At the HSE06 level, rutile TiO<sub>2</sub> [P4<sub>2</sub>/mnm, tetragonal] (+1.5% biaxial strain in the (100) plane, other dimensions held) shows a computed lowest direct band-gap energy E<sub>dir</sub> of 3.287 eV. As measured, unstrained TiO2 (rutile, P42/mnm) has a smallest direct gap of 3.2 eV.
According to PBE, B2 LiMg (at 3 GPa) has a density of electronic states g(E) within roughly 0.2 eV on either side of the Fermi level of 0.399 states/eV per atom and an average Fermi velocity of 9.273 10⁵ m/s.
According to r2SCAN, epsilon-FeSi [P2<sub>1</sub>3, cubic] has a computed lowest direct band-gap energy E<sub>dir</sub> of 0.350 eV. Experiment gives it a smallest direct gap of 0.07 eV (cubic FeSi (B20), single crystal, 7 K, spectroscopic ellipsometry).
According to PBEsol, chalcopyrite CuInS2 [I-42d] (+1.5% uniaxial strain along [110]) has an average transverse strain of -0.503 %.
At the r2SCAN level, ScCdInO<sub>4</sub> [R3m, rhombohedral] shows a formation energy from the elements of -2.3 eV per atom.
According to PET-OMat-S (machine-learned potential), GaAlNSb [P3m1, trigonal] has a formation energy from the elements of -0.3 eV per atom.
At the HSEsol level, In<sub>2</sub>PAs [R3m, rhombohedral] shows a computed electronic band gap of 0.5 eV.
At the MACE-MPA-0 (machine-learned potential) level, RuNbO4 [Cmmm] (+2.4% biaxial strain in the (001) plane) shows a mean atomic volume of 12 Å³/atom.